Calculated properties

orthorhombic nickel germanide (#62) (biaxially strained by -1% in the (001) plane) was studied in SevenNet-0 (machine-learned potential), where its volume equals 13.6 Å³ per atom. In experiments on unstrained NiGe (Pnma), the volume is 13.40 Å³/atom (diffraction).

Within PBEsol, the Fe-Co-Ni compound Fe2Co3Ni3 (#115) (biaxially strained by +0.75% in the (001) plane) is found to have a strain normal to the (001) plane of -0.919 %.

Within rigid-ion Morse (force field), MgZnO2 (R-3m) (-1% biaxial strain in the (0001) plane) is found to have a volume of 9.2 Å³ per atom.

Al4P2AsSb (#111) was studied in MACE-MPA-0 (machine-learned potential), where its volume equals 23.2 Å³ per atom.

Within SevenNet-0 (machine-learned potential), the titanium chromium molybdenum nitride Ti3CrMo2N6 (#174) (under biaxial strain of +1.5% in the (0001) plane, other dimensions fixed) is found to have an energy relative to the unstrained cell of 6.503 meV/atom and a mean in-plane stress, positive in tension of 6.398 GPa.

Within PET-OMAD-S (machine-learned potential), Bi5SbTe6 (#156) (remark: doubtful: it includes the strain energy of another functional's geometry) is found to have a formation energy of -0.17 eV per atom.

Within WC, MoSiC2 (#156) (remark: doubtful: the average over energy may be far from the value at the Fermi level itself, and can even change the other way) is found to have a density of states within about 0.2 eV of the Fermi level of 0.321 states/eV per atom.

Within PBEsol, ZrTiFe2H2 (Amm2) is found to have a density of states within about 0.2 eV of the Fermi level of 0.831 states/eV per atom and a largest spin moment on one atom of 0.000 μB.

Within PBE+D3(BJ), Hf3ZrS6Se2 (#8) (biaxially strained by +2.4% in the (100) plane) is found to have a lattice constant a of 24.03 Å, a lattice constant b of 3.726 Å, a lattice constant c of 6.436 Å, a density of 5.839 g/cm³, a mean distance to the nearest neighbour of 2.576 Å and a shortest distance from Hf to its first shell of neighbours of 2.552 Å.

Within Tersoff (force field), 4H-germanium (#194) (strained +3.6% in shear between [1-100] and [11-20]) (remark: without LO-TO splitting) is found to have a highest zone-center phonon of 337 cm⁻¹. When unstrained Ge (diamond cubic, Fd-3m) is measured, the highest zone-centre phonon is 300.5 cm⁻¹ (300 K, micro-Raman spectroscopy).

Within PET-OMAD-S (machine-learned potential), MoZr2C2N (P3m1) is found to have a lowest optical phonon at the zone centre (negative if imaginary) of 127.5 cm⁻¹.

Within PBE, Ru2FeSi (Fm-3m) (remark: doubtful) is found to have a volume of 12.9 Å³ per atom.

SrCrSi3O9 (#9) was studied in PBE+U, where its volume equals 13.0 Å³ per atom.

Within WC, Mg4S3Te (#156) (remark: doubtful: it includes the strain energy of another functional's geometry) is found to have a formation energy of -1.25 eV per atom.

ScInAl2N4 (P3m1) (-2% biaxial strain in the (10-10) plane) was studied in PBEsol, where its lattice constant c equals 10.42 Å, its density equals 4.548 g/cm³, its mean distance to the nearest neighbour equals 1.948 Å, its shortest distance from In to its first shell of neighbours equals 2.076 Å, its longest distance from In to its first shell of neighbours equals 2.184 Å and its strain normal to the (10-10) plane equals 1.792 %.

the Fe-Co-Ni compound Fe3Co2Ni (#164) was studied in MACE-MPA-0 (machine-learned potential), where its shear modulus (Hill average) equals 77.85 GPa, its Young's modulus (Hill average) equals 205.6 GPa, its elastic constant C11 equals 337.4 GPa, its elastic constant C12 equals 134.2 GPa, its elastic constant C13 equals 99.50 GPa and its elastic constant C33 equals 377.6 GPa.

Within PBE, NiAs-type molybdenum mononitride (#194) (uniaxially strained by -1.5% along [1-100]) is found to have a lattice constant a of 2.829 Å, a lattice constant c of 5.707 Å, a density of 9.145 g/cm³, a mean distance to the nearest neighbour of 2.172 Å, a shortest distance from Mo to its first shell of neighbours of 2.172 Å and a longest distance from Mo to its first shell of neighbours of 2.176 Å. Experimentally, unstrained MoN (hexagonal) has a density of 9.2 g/cm³ (298 K).

Within HSE06, the hafnium zirconium oxide HfZr3O8 (#111) is found to have a computed band gap of 5.82 eV.

Within PET-OMat-S (machine-learned potential), Nb3Ni3SnGeSi2 (#6) is found to have a volume of 15.9 Å³ per atom.

the lutetium gallium yttrium nitride LuGaYN3 (#44) (pressure: 6 GPa) was studied in PBE, where its electron effective mass equals 0.34 electron masses.

Within r²SCAN, TiSi3O8 (#115) (uniaxially strained by -1% along [001]) is found to have a hole mass (harmonic mean over directions) of 1.553 m_e, an energy relative to the unstrained cell of 0.408 meV/atom and a uniaxial stress, positive in tension of -0.695 GPa.

A sheet of Tl2ClI was studied in PBE, where its lattice constant a equals 4.847 Å, its mean distance to the nearest neighbour equals 3.148 Å, its height between the outermost atoms equals 3.293 Å, its shortest distance from Tl to its first shell of neighbours equals 3.004 Å and its longest distance from Tl to its first shell of neighbours equals 3.433 Å.

TaS (P63/mmc) was studied in r²SCAN, where its density of states within about 0.2 eV of the Fermi level equals 0.579 states/eV per atom and its mean Fermi velocity equals 6.226 10⁵ m/s.

the chromium niobium silicide Cr2Nb4Si5 (#72) was studied in PBE, where its lattice constant a equals 7.884 Å, its lattice constant b equals 16.30 Å and its lattice constant c equals 4.958 Å.

Within PET-OMat-S (machine-learned potential), B1 tantalum carbide (biaxially strained by -3% in the (001) plane) is found to have a volume of 10.7 Å³ per atom. Experimentally, unstrained TaC (Fm-3m) has a volume of 11.04 Å³/atom (diffraction).

Within r²SCAN, the cadmium manganese telluride CdMnTe2 (#65) (biaxially strained by +2% in the (100) plane) is found to have a largest spin moment on one atom of 4.389 μB.

AlIn2Ga3As6 (Cm) (+2.4% shear strain between [001] and [010]) was studied in PBEsol, where its mean distance to the nearest neighbour equals 2.473 Å, its shortest distance from As to its first shell of neighbours equals 2.419 Å and its longest distance from As to its first shell of neighbours equals 2.618 Å.

Within PET-MAD-S 1.6 (machine-learned potential), the Ta-W-Nb compound TaW2Nb (#47) is found to have a bulk modulus of 183 GPa.

Within r²SCAN, silver aluminate (#166) is found to have a computed smallest direct gap of 2.439 eV.

Hg2SeTe (#160) was studied in PET-OMAD-S+D3(BJ) (machine-learned potential), where its volume equals 30.6 Å³ per atom.

iron monoantimonide (#194) was studied in LDA (remark: not the ground state), where its volume equals 16.1 Å³ per atom.

An isolated sheet of Ga2Sb2S3Te2Se was studied in AM05, where its electron effective mass equals 0.72 electron masses.